Simulation summary

## 1T-VSe2
rev-vdW-DF2 results
bulk elastic modulus: 41 GPa
lab value: bulk modulus 46.5 GPa (1T trigonal, 300 K, high-pressure powder x-ray diffraction)

## rocksalt SnTe (space group Fm-3m)
LAK results
bulk elastic modulus: 35 GPa
lab value: bulk modulus 45.7 GPa (cubic, single crystal, 80 K, from single-crystal elastic constants)